Simulation summary

- CrMo3TiZr (R3m): PET-OMat-S (machine-learned potential) mean atomic volume 16.8 Å^3/atom
- Al3As2GaP2 (Pmm2): LDA mean atomic volume 21.2 Å^3/atom
- Al2N3Sc (I-4m2), uniaxial strain ε = -1% along [001]: BEEF-vdW mean atomic volume 11.9 Å^3/atom
- Ag2BGaS2Se2 (C2): LDA mean atomic volume 19.3 Å^3/atom
- CN3NbTi3 (P3m1): r2SCAN mean atomic volume 10.3 Å^3/atom
- wurtzite SeZn: Stillinger-Weber (force field) mean atomic volume 22.8 Å^3/atom [measured: volume = 22.39 Å³/atom (diffraction)]
- HgMgSe2 (P4/mmm): LDA mean atomic volume 21.3 Å^3/atom
- NbAu2 (Cmcm): MACE-MPA-0 (machine-learned potential) mean atomic volume 17.6 Å^3/atom [measured: NbAu2 (P6/mmm): volume = 16.69 Å³/atom (diffraction)]
- Al4Ir4NiPt2Rh (I4mm): PBEsol mean atomic volume 13.5 Å^3/atom
- BaBr4Cs2I2Mg (I4/mmm): r2SCAN mean atomic volume 42.3 Å^3/atom
- Al3Mo2Ru (P63/mmc): MACE-MPA-0 (machine-learned potential) mean atomic volume 14.6 Å^3/atom
- BCoFe (Ima2): PBEsol mean atomic volume 8.5 Å^3/atom